Within PBE+D3(BJ), BiI (#225) is found to have a formation energy per atom of 0.0 eV per atom. Experiment gives BiI (C2/m) a formation enthalpy of -13.33 kcal/mol, or -0.289 eV/atom (298 K).
Within DFT-r2SCAN, Hg5S4Se (#44) (remark: doubtful: two programs disagree under PBEsol) is found to have a formation energy per atom of -0.2 eV per atom.
Within WC, tetragonal NaNbO3 (#127) (remark: doubtful: it includes the strain energy of another functional's geometry) is found to have a formation energy per atom of -2.6 eV per atom. Experimentally, NaNbO3 (rhombic, Pbcm) has a formation enthalpy of -1325 kJ/mol (298 K).
CsFeTa2O7 (#26) was studied in DFT-r2SCAN, where its net magnetic moment μ equals 0.0 μB/atom.
TaVN2 (#156) (ε_biax = -3% in the (0001) plane) was studied in DFT-PBE, where its (0001) out-of-plane strain equals 2.293 %.
Within DFT-r2SCAN, TiAl2 (Cmmm) (-3.6% biaxial strain in the (001) plane) is found to have a V/N of 15 Å3/atom. As measured, unstrained TiAl2 (Cmmm) has a volume of 16.09 Å³/atom (diffraction).
Within DFT-PBEsol, La2NiSiO6 (#123) is found to have a V/N of 11 Å3/atom.
Within MACE-MPA-0 (machine-learned potential), SrBiNO2 (#140) is found to have a V/N of 15 Å3/atom.
TaNb2WO8 (#2) was studied in vdW-DF2, where its electronic DOS in a window of about ±0.4 eV centered on the Fermi energy equals 0.451 states/eV per atom.
Within rigid-ion Morse (force field), akimotoite (MgSiO3) (#148) is found to have a K_0 of 190 GPa. As measured, it has a bulk modulus of 210 GPa (akimotoite, isothermal, from P-V-T fit).
Within DFT-PBEsol, In2GaAlO6 (#146) (remark: without LO-TO splitting) is found to have a highest Γ-point phonon frequency of 652 cm⁻¹.
AlB5P6 (#8) was studied in DFT-PBE, where its formation energy per atom equals -0.3 eV per atom.
Within PET-OMat-S (machine-learned potential), MnFeNi2 (#119) is found to have a V/N of 11 Å3/atom.
Rh3Ni2Al2P (Pbam) was studied in DFT-PBE, where its unit-cell edge length a equals 5.345 Å, its cell length b equals 9.965 Å and its c-axis length equals 3.862 Å.
Within SevenNet-0 (machine-learned potential), CsNaF2 (#166) is found to have a K_0 of 26 GPa.
CoCuTe4 (P21/c) (-1.5% biaxial strain in the (001) plane) was studied in DFT-PBEsol, where its calculated band-gap energy equals 0.0 eV.
HfTiN2 (#12) was studied in MACE-MPA-0 (machine-learned potential), where its lowest zone-center optical phonon frequency (negative if imaginary) equals 111.8 cm⁻¹.
monoclinic ZrO2 (ε_biax = -0.75% in the (010) plane) was studied in DFT (LDA) (remark: doubtful), where its electron effective mass m* equals 1.24 m_0.
FeSe2 (#194) was studied in PBE+D3(BJ), where its D_calc equals 6.497 g/cm^3, its mean NN distance equals 2.408 Å, its unit-cell edge length a equals 3.268 Å, its c-axis length equals 11.82 Å and its d_min(Fe–any atom) equals 2.408 Å. In the lab, FeSe2 (ferroselite, Pnnm) shows a density of 7.134 g/cm³ (298 K, X-ray cell volume).
Within DFT (LDA), rock-salt TiC (#225) is found to have an electronic DOS in a window of about ±0.2 eV centered on the Fermi energy of 0.150 states/eV per atom and a mean Fermi speed of 5.533 10⁵ m/s.
tetragonal HfO2 was studied in MACE-MPA-0 (machine-learned potential), where its V/N equals 11 Å3/atom. In experiments on HfO2 (P21/c), the volume is 11.53 Å³/atom (diffraction).
Ba2BiIrO6 (#225) was studied in DFT-PBEsol (remark: doubtful), where its maximum atom-resolved spin moment equals 1.127 μ_B.
Within PET-MAD-S 1.6 (machine-learned potential), SnGeC2 (#8) (ε_biax = +1% in the (001) plane) is found to have a V/N of 14 Å3/atom.
W2Mo2STe7 (#6) (uniaxial [100] strain of -1%) was studied in DFT-r2SCAN (remark: doubtful), where its electron effective mass m* equals 0.53 m_0.
Within DFT (LDA), SnMoS2Se2 (P-6m2) (+2% biaxial strain in the (0001) plane) is found to have an E_strain of 10.41 meV atom⁻¹ and a mean in-plane stress (negative in compression) of 4.097 GPa.
AgCdVO4 (#62) was studied in SevenNet-0 (machine-learned potential), where its V/N equals 14 Å3/atom. Measurements on AgCdVO4 (Pnma) find a volume of 13.29 Å³/atom (diffraction).
Bi2ScTiO6 (#87) was studied in DFT-PBE, where its D_calc equals 7.845 g/cm^3, its mean NN distance equals 2.103 Å, its unit-cell edge length a equals 5.603 Å, its c-axis length equals 8.182 Å and its mean Bi-site bond distance (CN = 8) equals 2.652 Å.
SnSi11 (P-4m2) (+2% biaxial strain in the (001) plane) was studied in DFT-PBEsol (remark: doubtful: the gap is so narrow that the bands may be crossed or inverted), where its calculated band-gap energy equals 0.1 eV.
α-Ga2O3 was studied in GFN1-xTB (tight binding), where its V/N equals 10 Å3/atom. In experiments on Ga2O3 (C2/m), the volume is 10.44 Å³/atom (273 K, diffraction).
K2LiBiCl6 (#123) was studied in DFT-PBE (remark: without LO-TO splitting), where its highest Γ-point phonon frequency equals 254 cm⁻¹.
Within DFT-PBEsol, Mg2GeSiN4 (#82) (pressure: 5 GPa) is found to have a V/N of 11 Å3/atom.
Nb3Ta3PtAl (#146) was studied in SevenNet-l3i5 (machine-learned potential), where its Voigt–Reuss–Hill shear modulus equals 46.91 GPa, its modulus of elasticity (Hill average) equals 130.1 GPa, its C11 equals 251.4 GPa, its C12 equals 157.7 GPa, its C13 equals 167.6 GPa and its C33 equals 242.3 GPa.